- Mn9FeCo8Al18 (C2/m): PBEsol (remark: the magnetic order is undecided) magnetic moment per atom 0.46 Bohr magnetons per atom
- K$_{2}$SrZn$_{2}$O$_{4}$ (Pnna): r2SCAN magnetic moment per atom 0.00 Bohr magnetons per atom
- 1T-SiTe$_{2}$: vdW-DF3-opt2 magnetic moment per atom 0.00 Bohr magnetons per atom
- CrTe$_{3}$ (P2$_{1}$/c): r2SCAN+rVV10 magnetic moment per atom 0.00 Bohr magnetons per atom
- Be$_{8}$Cd$_{8}$Ge$_{16}$AsP$_{31}$ (P1): r2SCANh magnetic moment per atom 0.00 Bohr magnetons per atom
- BiAl15As16S48 (Cm): optB86b-vdW magnetic moment per atom 0.00 Bohr magnetons per atom
- BaSn$_{3}$O$_{4}$ (P$\bar{6}$2c): r2SCANh magnetic moment per atom 0.00 Bohr magnetons per atom
- TlCaBr$_{3}$ (Cmcm): r2SCAN magnetic moment per atom 0.00 Bohr magnetons per atom
- SrCoO$_{3}$ (C2/m): r2SCAN magnetic moment per atom 0.20 Bohr magnetons per atom [lab value: SrCoO3 (cubic perovskite, Pm-3m): saturation moment per atom 0.5 μB]
- Hf$_{6}$Zr$_{3}$N (Cmc2$_{1}$): r2SCAN magnetic moment per atom 0.00 Bohr magnetons per atom
- Ag$_{2}$GeSeS$_{2}$ (Cmc2$_{1}$): r2SCANh magnetic moment per atom 0.00 Bohr magnetons per atom
- V$_{2}$Sb (Pmmn): r2SCAN magnetic moment per atom 0.00 Bohr magnetons per atom
- MgFe$_{2}$O(PO$_{4}$)$_{2}$ (Pnma): r2SCAN+U magnetic moment per atom 0.00 Bohr magnetons per atom
- La$_{3}$AsN$_{2}$ (Pmmn): r2SCAN magnetic moment per atom 0.00 Bohr magnetons per atom
- PuAg$_{2}$ (Immm): r2SCAN magnetic moment per atom 0.00 Bohr magnetons per atom
- YGaN$_{2}$ (Pna2$_{1}$): HSE06 magnetic moment per atom 0.00 Bohr magnetons per atom